Compound & Space group & System & Theory & Remark & Result & measured \\
\hline
BC8 Si & - & (001) surface, 13.3 Å film with H-terminated surfaces & rev-vdW-DF2 & doubtful: it includes the strain energy of another functional's geometry & γ (relative to bulk and molecular H2) 0.224 J m-2 & - \\
stishovite (SiO2) & P42/mnm & - & non-SCC DFTB (tight binding) & - & average volume per atom 7.5 Å3/atom & volume 7.75 Å³/atom (diffraction) \\
Fe & I4/mmm & - & GGA-PBE & - & DOS within ~0.4 eV of E_F 1.256 states/eV per atom; maximum local spin moment 1.538 Bohr magnetons & Fe (γ (fcc), Fm-3m): ordered moment 0.7 μB (for Fe, approximate, metastable γ-Fe at low temperature) \\
antifluorite Na2S & Fm-3m & (111) surface, 11.3 Å film & r²SCAN & - & E_vac − E_CBM 1.20 eV & - \\
ordered Ga0.5Al0.5As0.75Sb0.25 & R3m & neutral Ga-site vacancy (next to 4 As), 32-atom supercell, elemental reference states & DFT-LDA & doubtful: it includes the strain energy of another functional's geometry & E_f 3.02 eV & - \\
RuNiSi2 & P21 & (001) surface, 13.7 Å thick layer & GGA-PBEsol & - & work function φ 4.51 eV & - \\
Li2AgSb & Cmcm & - & GGA-PBE & - & minimum optical phonon frequency ω_min at the Γ point (imaginary modes negative) 29.24 cm-1 & - \\
GeSi2 & Cm & - & GGA-PBEsol & - & length of lattice vector a 20.26 Å; unit-cell parameter b 3.906 Å; c lattice constant 6.750 Å & - \\
hexagonal Ta2N & P-31m & - & rSCAN & - & DOS within ~0.4 eV of E_F 0.345 states/eV per atom & - \\
Al6As3Sb2P & Cm & - & GGA-PBEsol & - & volumetric mass density 3.743 g/cc; nearest-neighbor distance averaged over all atoms 2.458 Å; length of lattice vector a 7.105 Å; unit-cell parameter b 12.32 Å; c lattice constant 7.104 Å; cell angle beta (conventional cell) 109.3 degrees & - \\
Zr3CN2 & P-3m1 & neutral Zr vacancy (site 3 of 3), 36-atom cell, from the pure elements & AM05 & doubtful: it includes the strain energy of another functional's geometry & E_f 3.90 eV & - \\
Cs2SiF6 & Fm-3m & (110) surface, 9.4 Å film & GGA-PBEsol & - & calculated smallest valence-to-conduction band gap at the same k-point 6.508 eV & - \\
V2WO8 & P2 & - & r²SCAN & - & average volume per atom 12.8 Å3/atom & - \\
HfZrN2 & P-3m1 & - & LAK & - & DOS within ~0.4 eV of E_F 0.233 states/eV per atom & - \\
Li3Al2 & R-3m & (0001) surface, 14.1 Å thick layer & GGA-PBE & - & work function φ 4.18 eV & - \\
Ge4H & - & sheet & r²SCAN & - & E_vac − E_VBM 4.51 eV & - \\
In2Al6As5N3 & Pm & - & PET-MAD-S 1.6 (machine-learned potential) & - & transverse wave speed c_T in a polycrystalline solid 3.272 km/s; Debye characteristic temperature from elastic data 411.6 K & - \\
SrCaPCl & P4/mmm & - & rSCAN & - & directionally averaged hole effective mass (harmonic mean) 0.231 m₀ & - \\
HfGe2Si3N8 & C2 & neutral Si vacancy (site 1 of 2), 28-atom cell, from the pure elements & GGA-PBEsol & - & E_f 6.10 eV & - \\
GaN & - & neutral N interstitial, (0001) biaxial strain ε = +3.6%, 36-atom cell, N-rich limit & PET-OMat-S (machine-learned potential) & - & E_f 3.53 eV & - \\
ThSiO4 & I41/amd & (100) surface, 10.7 Å thick layer & r²SCAN & - & calculated smallest valence-to-conduction band gap at the same k-point 5.113 eV & - \\
4H-Ag & P63/mmc & (0001) surface, 7.1 Å film & PW91 & - & DOS within ~0.2 eV of E_F 0.292 states/eV per atom & - \\
ordered Sn0.5GeSi1.5N4 & Pm & - & GGA-PBE & doubtful: it includes the strain energy of another functional's geometry & formation energy per atom -0.45 eV/atom & - \\
CaH2 & Fm-3m & (110) surface, 11.4 Å thick layer & DFT-LDA & - & E_vac − E_CBM 2.66 eV & - \\